DFT results

trigonal Mg₂H₂O₃ (P3̄m1); PBE0@PBE; calculated direct gap E_g,dir 6.591 eV
monoclinic Hf₃ZrSe₈ (P2/m); HSE06; calculated direct gap E_g,dir 1.026 eV
rhombohedral Ag₂ClBr (R3̄m), (112̄0)-oriented surface, 4.1 Å slab; HSE06@PBE; calculated direct gap E_g,dir 4.112 eV
rhombohedral indium sulfide (R3̄c); HSE06@PBE; calculated direct gap E_g,dir 1.939 eV [measured: In2S3 (β, I41/amd): smallest direct gap = 2.03 eV (300 K, optical)]
tetragonal lanthanum oxyiodide (P4/nmm), 2D sheet, 2L; LDA; calculated direct gap E_g,dir 3.151 eV [measured: bulk LaOI (P4/nmm): band gap = 4.82 eV (powder, diffuse reflectance)]
KHgSb (P63/mmc), (11-20) surface, 9.6 Å film; HSE06; calculated direct gap E_g,dir 1.415 eV
orthorhombic LiCuHf₂Se₅ (Cmcm); PBEsol; calculated direct gap E_g,dir 0.284 eV
monoclinic Sb₄Se₃Te₃ (Cm), 2D sheet, 3L; HSE06@PBE; calculated direct gap E_g,dir 0.412 eV
tetragonal AgCuIn₂S₄ (I4̄), (100)-oriented surface, 14.0 Å slab; PBEsol; calculated direct gap E_g,dir 1.008 eV
hexagonal InAlO₃ (P6₃/mmc), (101̄0)-oriented surface, 8.5 Å slab; PBE0@PBE; calculated direct gap E_g,dir 3.879 eV
orthorhombic MgZn₂O₃ (Imm2), (010)-oriented surface, 19.6 Å slab; PBE+D3; calculated direct gap E_g,dir 1.559 eV [measured: MgZn2O3 (alloy, P63mc): band gap = 3.99 eV (film, optical transmission)]
ε-gallium selenide, 2D sheet, 4L; HSE06@PBE; calculated direct gap E_g,dir 1.791 eV [measured: bulk GaSe (ε, P-6m2): smallest direct gap = 2.03 eV (single crystal, 300 K, from excitonic lineshape fit to absorption edge, E perpendicular to c, optical absorption)]
rhombohedral AgP₂BiSe₆ (R3̄), 2D sheet, layer number N = 1; HSE06@PBE; calculated direct gap E_g,dir 2.561 eV [measured: AgP2BiSe6 (R-3): smallest direct gap = 1.67 eV (at 20 K, by thermoreflectance, on a thin flake)]
chalcopyrite beryllium silicon nitride, (110)-oriented surface, 5.8 Å slab; rSCAN; calculated direct gap E_g,dir 3.506 eV
InAlN2 (R3m), (11-20) surface, 10.0 Å film; HSE06@PBE; calculated direct gap E_g,dir 1.881 eV [measured: Al0.5In0.5N (alloy, wurtzite, P63mc): optical gap = 2.56 eV (film, sputtered on sapphire, degenerate n-type 10^20-10^21 cm-3, Burstein-Moss shifted)]
tetragonal BeZnO₂ (I4̄2d), (110)-oriented surface, 6.1 Å slab; LDA; calculated direct gap E_g,dir 3.020 eV